α-SnSe, 2D form, 3 layers | rev-vdW-DF2 | cleavage energy: 0.47 J/m2
FeCl2 (R-3m), sheet, 2 layers | LDA (VWN) | net moment: 1.33 μB/atom
cubic diamond (C), (111) surface plane, 8.2 Å film, hydrogen-capped | HSE06 hybrid DFT | ionization energy: 4.33 eV
trigonal Bi6Te5Se (P3m1), neutral bismuth vacancy (site 6 of 6), 36-atom cell | HSEsol (remark: doubtful: the moment doesn't fit the electron count, so bands are partly filled on this k-mesh) | theoretical gap between filled and empty levels: 0.000 eV | net spin moment of the cell: 0.502 μB | largest spin moment on one atom: 0.091 μB
Ge2Sb2Te5 (Cm), Bi substituting for Sb (site 1 of 2), 1 in 8 | r2SCAN meta-GGA | lattice constant a: 13.59 Å | lattice constant b: 6.099 Å | lattice constant c: 9.607 Å | mean distance from the doped site to its 6 nearest neighbours: 3.150 Å | change in volume per atom: 0.745 %
orthorhombic ordered Hf0.5Ti0.5SnO4 (Imm2) | r2SCAN meta-GGA | mean electron mass: 1.02 m_e
HfZr2Ti3N6 (C2/m), (100) surface, 14.0 Å film | optB88-vdW | density of states within about 0.2 eV of the Fermi level: 0.417 states/eV per atom
monoclinic HfTa2Mo2WC6 (Pm) | LDA (VWN) | density of states within about 0.4 eV of the Fermi level: 0.393 states/eV per atom
Ga4As3P (Cm), neutral Ga vacancy (site 2 of 4), 32-atom cell | PBEsol+D3 | theoretical widest gap near the Fermi level: 0.507 eV | theoretical gap between filled and empty levels: 0.000 eV; vs measured: Ga4As3P (alloy, F-43m): band gap = 1.72 eV (film, photoluminescence)
rhombohedral PbMgSeTe (R3m), bismuth incorporated on the lead sublattice, 1 in 7 | r2SCAN meta-GGA | substitution energy: 1.59 eV
rhombohedral ordered MnS0.5Te0.5 (R3m), (11-20) surface plane, 4.2 Å film | DFT (PBE) | mean distance to the nearest neighbour: 2.437 Å | distance between the film's outermost nuclei: 2.952 Å | shortest distance between two atoms: 2.352 Å
trigonal HfSeTe (P3m1), 2D form, 4 layers | DFT-LDA | density of states within about 0.2 eV of the Fermi level: 0.227 states/eV per atom
hexagonal InAlO3 (indium aluminum oxide) (P6_3/mmc), neutral aluminum self-interstitial, 30-atom cell, from the pure elements | MACE-MPA-0 (machine-learned potential) | defect formation energy: 3.09 eV
HfWTi2O8 (Cmm2), Bi substituting for Ti (site 2 of 2), 1 in 4 | r2SCAN meta-GGA (remark: doubtful) | density of states within about 0.4 eV of the Fermi level: 0.302 states/eV per atom
dhcp Co | DFT (PBE) | lattice constant a: 2.496 Å | lattice constant c: 8.107 Å | density: 8.951 g/cm³ | mean distance to the nearest neighbour: 2.487 Å | shortest distance between two atoms: 2.487 Å; vs measured: Co (α, hcp, P63/mmc): density = 8.7 g/cm³
orthorhombic ordered W0.5Mo0.5Se1.5Te0.5 (Pmn2_1), 2D form, 2 layers | HSE06@PBE | theoretical band gap: 1.43 eV
NbSSe, 2D form | DFT (PBEsol) | density of states within about 0.4 eV of the Fermi level: 0.696 states/eV per atom
monoclinic ordered Hf0.25Ti0.5Zr0.25S2 (P2/m) | DFT-LDA | energy of mixing from Hf3ZrS8 and Ti3ZrS8 in the P2/m structure: 6.099 meV/atom
vacancy-ordered double perovskite Cs2SnCl6 | PBE+D3 (remark: doubtful: it includes the strain energy of another functional's geometry) | energy of formation: -1.71 eV/atom
monoclinic W2MoGeSi5 (Cm), (010) surface plane, 4.6 Å film | r2SCAN meta-GGA (remark: doubtful: it includes the strain energy of another functional's geometry) | surface energy: 2.15 J/m2
monoclinic ordered GaTe0.5Se0.25S0.25 (Cm), 2D form, 1 layer | HSE06@PBE | theoretical smallest direct gap: 2.223 eV
trigonal Te, neutral lattice vacancy, 27-atom cell, from the pure elements | PBEsol+D3 (remark: doubtful: it includes the strain energy of another functional's geometry) | defect formation energy: 1.30 eV; vs measured: Te (P3121): vacancy formation energy = 0.8 eV (single crystal, approximate, from quenched-in acceptor concentration attributed to vacancies, quenching)
GaAl4Sb5 (Imm2), (100) surface, 8.7 Å film | r2SCAN meta-GGA | ionization energy: 5.04 eV
KTlAg6Se4 (Cm) | r2SCAN meta-GGA | mean distance from K to its 18 nearest neighbours: 3.847 Å | mean distance from Tl to its 18 nearest neighbours: 3.831 Å
monoclinic intermetallic NiCu4Al5 (Cm) | r2SCAN meta-GGA | density of states within about 0.2 eV of the Fermi level: 0.227 states/eV per atom
trigonal ordered Hg0.5Zn0.5Se0.5Te0.5 (P3m1) | LAK | mean electron mass: 0.04 m_e
tetragonal SrC2 (I4/mmm) | DFT (PBE) | theoretical band gap: 1.69 eV
beta-Sn, (100) surface plane, 17.3 Å film | WC | density of states within about 0.2 eV of the Fermi level: 0.482 states/eV per atom
alpha-Al2O3 | r2SCAN meta-GGA (remark: doubtful: it includes the strain energy of another functional's geometry) | energy of formation: -3.37 eV/atom; vs measured: formation enthalpy = -1675.7 kJ/mol (corundum, single crystal, 298.15 K, combustion calorimetry)
hexagonal ZrN (zirconium nitride) (P6_3/mmc), (10-10) surface plane, 8.2 Å film | DFT-LDA | work function: 3.61 eV; vs measured: ZrN (Fm-3m): work function = 3.9 eV
monoclinic WMo2ReS8 (tungsten molybdenum rhenium sulfide) (Pm), 2D form, 2 layers | PBE+D3(BJ) | density of states within about 0.2 eV of the Fermi level: 0.403 states/eV per atom
Pt2AgZn (Pmmm), under +1% of biaxial strain in the (100) plane ({100} on the underlying tetragonal axes) | r²SCAN+SOC | density of states within about 0.4 eV of the Fermi level: 0.363 states/eV per atom